formula; symmetry; case; theory; remark; result; experimental value
TiCoSi; No. 157; neutral interstitial O atom (O(i)), periodic cell with 27 atoms; DFT-PBE; -; maximum host-atom displacement 0.154 Å; -
PbAs2Se2Te2; R-3m; neutral As vacancy, 28-atom cell; rVV10; -; "average outward breathing displacement of the defect's nearest neighbours 0.008 Å; maximum host-atom displacement 0.308 Å"; -
HfSn2SSe5; Cm; sheet, 2 layers; PBE+D3(BJ); -; calculated direct gap Eg,dir 0.649 eV; -
InGa3Al2N6; Cm; -; DFT-r2SCAN; -; "lattice parameter a 11.85 Å; lattice parameter b 3.208 Å; c-axis length 7.645 Å"; -
AuGa; Pnma; -; DFT-PBE; -; "lattice parameter a 6.171 Å; lattice parameter b 3.712 Å; c-axis length 6.441 Å; density ρ 12.01 g/cm^3; mean nearest-neighbour (NN) spacing 2.640 Å; min. internuclear distance 2.640 Å"; a = 6.267, b = 3.421, c = 6.397 Å (diffraction, on the paper's own axes)
Bi2Se(10-10); No. 164; film 3.6 angstroms in thickness; r2SCAN+D3(BJ)-ATM; doubtful: it includes the strain energy of another functional's geometry; surface formation energy 0.43 J/m2; -
GeSb2Se2Te2; No. 160; Sb-site Zn (Zn(Sb)) (site 2 of 2), 1-in-8 replacement; rev-vdW-DF2; -; calculated occupied-unoccupied gap 0.000 eV; -
InAlPSb(11-20); No. 160; film 10.7 angstroms in thickness; revTPSS; doubtful: it includes the strain energy of another functional's geometry; surface formation energy 0.55 J/m2; -
Ti3MoAl8; Imm2; neutral Al vacancy (site 4 of 8), 24-atom cell; DFT-PBEsol; -; "average outward breathing displacement of the defect's nearest neighbours -0.044 Å; maximum host-atom displacement 0.252 Å"; -
TiTaAl2; No. 47; Ta-site Nb (Nb(Ta)), 1-in-8 replacement; DFT-PBE; doubtful: it includes the strain energy of another functional's geometry; energy of substitution -0.17 eV; -
α-rhodium sesquioxide(0001); -; film 9.4 angstroms in thickness; DFT-PBE; -; EA 4.55 eV; -
Ga3PAs2; Imm2; (100) surface, 7.9 Å film; DFT-r2SCAN; -; surface formation energy 0.77 J/m2; -